HSE06+D3 run on Zr2BrCl3I4 (P1) finished: mean atomic volume = 37.7 Å³ per atom
DFT-r2SCAN run on TaMoSi (Ima2) finished: mean atomic volume = 15.2 Å³ per atom
DFT-HSE06 run on Mg2SeS (P-4m2) finished: mean atomic volume = 24.4 Å³ per atom
r²SCAN+D3(BJ) run on In2Al4Te5Se (Cm) finished: mean atomic volume = 31.9 Å³ per atom
PET-MAD-S 1.6 (machine-learned potential) run on Na2Li2Ta3NbTe8 (Cm) finished: mean atomic volume = 24.1 Å³ per atom
DFT-PBEsol run on BiTeS (C2/m) finished: mean atomic volume = 29.5 Å³ per atom
SevenNet-l3i5 (machine-learned potential) run on Nb8RuIr3Co12 (R-3m) finished: mean atomic volume = 13.7 Å³ per atom
PET-OMAD-S (machine-learned potential) run on LaAsP (P21/c) finished: mean atomic volume = 23.2 Å³ per atom
DFT-PBEsol run on TaMnNiRh5 (Pmmm) finished: mean atomic volume = 13.4 Å³ per atom
DFT-PBEsol run on ZrTiAs (I4/mmm) finished: mean atomic volume = 17.2 Å³ per atom
DFT-r2SCAN run on NiAu2Ga2 (P3m1) finished: mean atomic volume = 16.6 Å³ per atom
DFT-r2SCAN run on Sr4CaCdN2Bi2 (P4/mmm) finished: mean atomic volume = 26.2 Å³ per atom
DFT-PBEsol run on CsVP2S7 (C2) finished: mean atomic volume = 24.9 Å³ per atom [experiment: volume = 24.78 Å³/atom (293 K, diffraction)]
DFT-r2SCAN run on Mg2NiAg (P4/mmm) finished: mean atomic volume = 15.9 Å³ per atom
DFT-PBEsol run on MoWPt6Cu4 (I4/mmm) finished: mean atomic volume = 13.8 Å³ per atom
mBEEF run on Pd2ZnSi2 (C2/m) finished: mean atomic volume = 15.7 Å³ per atom
PET-OMat-S (machine-learned potential) run on NiAgZn4 (C2/m) finished: mean atomic volume = 14.3 Å³ per atom
DFT-PBEsol run on zircon-type GdVO4 finished: mean atomic volume = 13.5 Å³ per atom [experiment: volume = 13.86 Å³/atom (293 K, diffraction)]
HSE06+D3 run on KPb2C2O6F (P63/mmc) finished: mean atomic volume = 14.2 Å³ per atom [experiment: volume = 14.12 Å³/atom (296 K, diffraction)]
DFT-PBEsol run on La3CoBi (R-3m) finished: mean atomic volume = 28.8 Å³ per atom
DFT-HSE06 run on Ra2SH2 (I4/mmm) finished: mean atomic volume = 24.9 Å³ per atom
DFT-PBEsol run on ZrCoGe (Pnma) finished: mean atomic volume = 15.0 Å³ per atom
DFT-PBEsol run on Ti2WRh (P4/mmm) finished: mean atomic volume = 14.9 Å³ per atom
r²SCAN+D3(BJ) run on V2S (P4/nmm) finished: mean atomic volume = 13.8 Å³ per atom
r²SCAN+D3(BJ) run on Y2CBr2 (R-3m) finished: mean atomic volume = 23.6 Å³ per atom
DFT-PBEsol run on ScPtCu (I4mm) finished: mean atomic volume = 15.6 Å³ per atom
MACE-MPA-0 (machine-learned potential) run on Ru4Rh3Ni (P-6m2) finished: mean atomic volume = 13.7 Å³ per atom
DFT-r2SCAN run on Cs3RbHg4 (P1) finished: mean atomic volume = 47.3 Å³ per atom
DFT-r2SCAN run on HfZrNiSi3 (Pm) finished: mean atomic volume = 16.0 Å³ per atom
DFT-PBEsol run on LaPt4 (I4/mmm) finished: mean atomic volume = 18.6 Å³ per atom
MACE-MPA-0 (machine-learned potential) run on Hf3CSb (Cmcm) finished: mean atomic volume = 18.0 Å³ per atom
optB88-vdW run on Ca3Zn4 (Immm) finished: mean atomic volume = 23.7 Å³ per atom